First-principles data

Task: estimate the DFT (LDA) result for Pd2Zr3Hf (P4mm, No. 99) (at 4 GPa).
Answer: computed energy gap 0.00 eV

Q: What does DFT-PBEsol give for ZnBeTe2 (R3m, No. 160) (biaxial ε∥ = -1.2%, (0001) plane)?
A: The computed energy gap is 1.49 eV.

Task: estimate the HSE03 result for orthorhombic SnTi3.
Answer: computed energy gap 0.00 eV

Task: estimate the DFT-HSE06 result for AuSrBaAs (F-43m, No. 216).
Answer: computed energy gap 0.88 eV

As measured, unstrained BS (rhombohedral layered r-BS, R-3m) has a band gap of 3.1 eV (powder, 300 K, UV-visible absorption spectroscopy).
Task: estimate the DD-RSH-CAM result for boron monosulfide (BS) (Fmm2, No. 42) (lattice fixed to that of BSe).
Answer: computed energy gap 3.06 eV

Q: What does DFT-HSE06 give for Ge4TeSeS4 (P1, No. 1) (remark: doubtful: it relaxed to a cell whose proportions differ from the given one's by over 8%)?
A: The computed energy gap is 2.52 eV.

Q: What does HISS give for CaF2-type nickel disilicide?
A: The computed energy gap is 0.00 eV.

Q: What does DFT-PBEsol give for Al2CuIr (P-6m2, No. 187)?
A: The computed energy gap is 0.00 eV.

Task: estimate the M11 result for Ca2SrS3 (P-3m1, No. 164).
Answer: computed energy gap 7.83 eV

Q: What does MS0 give for LaLuC2 (R-3m, No. 166) (lattice fixed to that of LuLaO2)?
A: The computed energy gap is 0.00 eV.

Task: estimate the DFT-HSE06 result for La7GaO12 (P1).
Answer: computed energy gap 5.35 eV

Q: What does DFT-r2SCAN give for Ba2CdO3 (Immm) (on the lattice of Sr2CdO3)?
A: The computed energy gap is 2.58 eV.